Simulation summary

- tetragonal TlInTe2 (I4/mcm): PET-OMAD-S (machine-learned potential) compression modulus 24 GPa [measured: bulk modulus = 19.4 GPa (tetragonal TlSe-type (B37), powder, high-pressure synchrotron XRD)]
- MnPbSb2O8 (Cmmm), constrained to the MnSnSb2O8 lattice: DFT-r2SCAN compression modulus 207 GPa
- ScInS2 (R-3m): PET-MAD-S 1.6 (machine-learned potential) compression modulus 50 GPa
- Sr4IrAg3 (R-3m): HISS compression modulus 34 GPa